DFT results

CrB-type strontium monosilicide, (001) slab, 6.1 Å slab / PBE / work function: 3.01 eV
Zr2TaNb5N5 (Pmm2), V_N^0 (site 4 of 5), 26-atom supercell, referenced to the pure elements / r2SCAN / defect formation energy: 3.01 eV
Tl2WCl6 (Fm-3m), (111) slab, 11.6 Å slab / PBE / work function: 4.47 eV
theta-aluminum(III) oxide (C2/m) / PBEsol / volume: 9.4 Å³ per atom [experiment: volume = 9.37 Å³/atom (diffraction)]
Hf2ZrSe6 (C2/m), sheet, 1 layer / PBE+D3(BJ) / energy of formation: -1.23 eV per atom
ZrTiGe2Si2 (C2) / PBEsol / volume: 15.8 Å³ per atom
Mg2CdO3 (P-3m1), (10-10) slab, 10.6 Å slab / PET-OMat-S (machine-learned potential) / surface energy: 2.15 J/m²
MgIn2TiN4 (P-6m2), (11-20) slab, 3.5 Å slab / PBEsol / mean distance to the nearest neighbour: 1.974 Å / distance between the film's outermost nuclei: 2.484 Å / shortest distance between two atoms: 1.782 Å
LaPd5 (P6/mmm) / PBEsol / density of states within about 0.4 eV of the Fermi level: 0.728 states/eV per atom
Na2CdSnS4 (I-42m), (001) slab, 9.9 Å slab / HSE06@PBE / theoretical smallest direct gap: 1.282 eV
CuZr2 (I4/mmm), (001) surface, 22.1 Å film / SevenNet-0 (machine-learned potential) / surface energy: 1.79 J/m²
Pb2SeSO6, sheet / HSEsol / theoretical band gap: 4.83 eV
dilithium cuprate (Immm) / r2SCAN / largest spin moment on one atom: 0.618 μB [experiment: ordered moment = 0.92 μB (for Cu, very low temperature)]
TiRuO4 (P-421m), V_O^0 (next to 1 Ru and 2 Ti), 24-atom supercell, referenced to the pure elements / PBEsol / defect formation energy: 3.15 eV
Ge3Si3N8 (Cc), Ga substituting for Ge (site 2 of 3), 1 in 6 / PBE / substitution energy: 1.03 eV
AlCu, (11-20) film, about 10 Å thick, with Sn for the outermost Al / PBE / density of states within about 0.2 eV of the Fermi level: 0.225 states/eV per atom
Cd5Zn5S2Te8 (P1), Zn_i^0, 40-atom supercell / PBE0@PBE / theoretical widest gap near the Fermi level: 2.003 eV / theoretical gap between filled and empty levels: 2.003 eV
Zr2CSe (R-3m), W_Zr, substitution level 1/14 / PBE / substitution energy: 2.63 eV
Mo2ReS5Se, 2D form / PBEsol / theoretical band gap: 0.00 eV
ordered Ge0.7Si0.3 (R3m), V_Ge^0 (site 7 of 7), Si-rich limit, 30-atom supercell / r²SCAN+rVV10 (remark: doubtful: it includes the strain energy of another functional's geometry) / defect formation energy: 3.24 eV
Y2ScInN4 (R3m) / PBE / density: 6.054 g/cm³ / mean distance to the nearest neighbour: 2.359 Å / mean distance from In to its 6 nearest neighbours: 2.382 Å
Mg2Sb2SeS5, 2D form / PBE+D3 (remark: doubtful: it includes the strain energy of another functional's geometry) / energy of mixing from MgSbSe3 and MgSbS3 as such sheets: 0.688 meV/atom
Ga4Sc3AlO12 (P1) / MACE-MPA-0 (machine-learned potential) / bulk modulus: 140 GPa
InSe (R3m) / PBE+D3(BJ) / theoretical band gap: 0.32 eV [experiment: band gap = 1.35 eV (at an unstated temperature, from exciton peaks in transmission)]